Calculations on ScAl3N4 (space group Amm2) (-2.4% uniaxial strain along [010]) with DFT-PBEsol yield a calculated band-gap energy of 2.81 eV.

Calculations on ordered Sn0.5Ge0.4Si0.1 (space group Imm2) (pressure: 2 GPa) with DFT-r2SCAN yield a calculated band-gap energy of 0.00 eV.

With PBEsol+DMFT, we obtain for Ba2LaRuO6 (space group P-1) (at 8 GPa) (remark: not the ground state) a calculated band-gap energy of 1.09 eV.

Calculations on TiMoC (space group R-3m) with DFT-HSE06 yield a calculated band-gap energy of 0.00 eV.

With r²SCAN+SOC, we obtain for Ti2TaNbC4 (space group P2/m) a calculated band-gap energy of 0.00 eV.

Calculations on Hf4ON (space group Cmmm) with rSCAN yield a calculated band-gap energy of 0.00 eV.

With DFT-PBEsol, we obtain for BaZn2AgGa (space group I4mm) a calculated band-gap energy of 0.00 eV.

Calculations on MgZn2S3 (space group I-4m2) (shear strain of +1.5% between the [001] and [110] directions) with GW (G0W0 from r²SCAN) yield a calculated band-gap energy of 3.95 eV.

Calculations on BaSi (space group Imma) (cell parameters taken from BaAl) with rev-vdW-DF2 yield a calculated band-gap energy of 0.00 eV.

With rev-vdW-DF2, we obtain for ilmenite LiNbO3 a calculated band-gap energy of 3.85 eV. Experiment gives LiNbO3 (trigonal, R3c) a band gap of 4.2 eV (single crystal).

With DFT-r2SCAN, we obtain for Ga2S2Te (space group I41md) a calculated band-gap energy of 2.49 eV.

With DFT-PBEsol, we obtain for AuCuCoSn (space group P3m1) a calculated band-gap energy of 0.00 eV.

With rVV10, we obtain for VMo2S5Se (space group P3m1) a calculated band-gap energy of 0.00 eV.

With DFT (LDA), we obtain for KAuC2 (space group P4_2/mmc) a calculated band-gap energy of 1.63 eV.

Calculations on RuPd5 (space group P-62m) (+3% [11-20] uniaxial strain) with DFT-r2SCAN yield a calculated band-gap energy of 0.00 eV.

Calculations on Sr2SeF2 (space group I4/mmm) with DFT-HSE06 yield a calculated band-gap energy of 4.10 eV.

With DD-RSH-CAM, we obtain for Ba2ZnAs2 (space group Ibam) a calculated band-gap energy of 1.33 eV.

Calculations on ZrO2 (space group P4_2/nmc) (ε_biax = -1% in the (100) plane) with HLE17 yield a calculated band-gap energy of 4.29 eV. In experiments on unstrained ZrO2 (tetragonal, P42/nmc), the band gap is 5.8 eV.

Calculations on SnO (space group Pmn21) (+1% biaxial strain in the (001) plane) with r²SCAN+rVV10 yield a calculated band-gap energy of 1.71 eV. In the lab, unstrained SnO (P4/nmm) shows a band gap of 0.7 eV.

Calculations on orthorhombic LaGaO3 with DFT-HSE06 yield a calculated band-gap energy of 5.45 eV. When it is measured, the band gap is 4.4 eV.

With evGW0@r²SCAN, we obtain for Na2Ga2O2SSe (space group Pm) a calculated band-gap energy of 4.52 eV.

With PBEsol+D3(BJ), we obtain for LaCuTe (space group P4/nmm) (on the lattice of LaAuTe) a calculated band-gap energy of 0.00 eV.

Calculations on BaFeRhP2 (space group I-4m2) (-0.5% [001] uniaxial strain) with DFT-HSE06 yield a calculated band-gap energy of 0.00 eV.

Calculations on Zn4S2SeTe (space group I-42m) with DFT-HSE06 yield a calculated band-gap energy of 2.36 eV.